DFT results

Sb<sub>2</sub>SiTe<sub>2</sub>Zn<sub>3</sub> in P-4m2 by r2SCAN with spin-orbit coupling → band gap with spin-orbit coupling in r2SCAN 0.23 eV
Rb2Ba2BiI3 in R-3m by r2SCAN with spin-orbit coupling → band gap with spin-orbit coupling in r2SCAN 1.06 eV
CaCuP in P6<sub>3</sub>/mmc by r2SCAN with spin-orbit coupling → band gap with spin-orbit coupling in r2SCAN 0.10 eV; vs lab value: CaCuP (hexagonal, planar Cu-P sheets, P63/mmc): band gap 0.9 eV (film, optical transmission and reflection)
OsAsTe in P21 by r2SCAN with spin-orbit coupling → band gap with spin-orbit coupling in r2SCAN 1.08 eV
Cs<sub>3</sub>FPt in R-3c by r2SCAN with spin-orbit coupling → band gap with spin-orbit coupling in r2SCAN 1.50 eV
CaMgSi in Pnma by r2SCAN with spin-orbit coupling → band gap with spin-orbit coupling in r2SCAN 0.15 eV; vs lab value: band gap 0.26 eV (photoemission)
IMoS in F-43m by r2SCAN with spin-orbit coupling → band gap with spin-orbit coupling in r2SCAN 1.05 eV
AgAuI<sub>6</sub>K<sub>2</sub> in C2/m by r2SCAN with spin-orbit coupling → band gap with spin-orbit coupling in r2SCAN 0.72 eV
GeLiO<sub>5</sub>Ta in Cc by r2SCAN with spin-orbit coupling → band gap with spin-orbit coupling in r2SCAN 4.20 eV
AgIO<sub>2</sub>Sr<sub>2</sub> in R-3m by r2SCAN with spin-orbit coupling → band gap with spin-orbit coupling in r2SCAN 2.86 eV
Bi<sub>2</sub>Cs<sub>2</sub>LiY in P-4m2 by r2SCAN with spin-orbit coupling → band gap with spin-orbit coupling in r2SCAN 1.38 eV
AgBiCs<sub>2</sub>I<sub>6</sub> in P-3m1 by r2SCAN with spin-orbit coupling → band gap with spin-orbit coupling in r2SCAN 1.60 eV